{"formula": "GaCl3", "sg": "No. 12", "experimental value": "formation enthalpy -525 kJ/mol (298 K, thermochemical tables)", "xc": "GGA-PBE", "formation energy [eV per atom]": -1.15}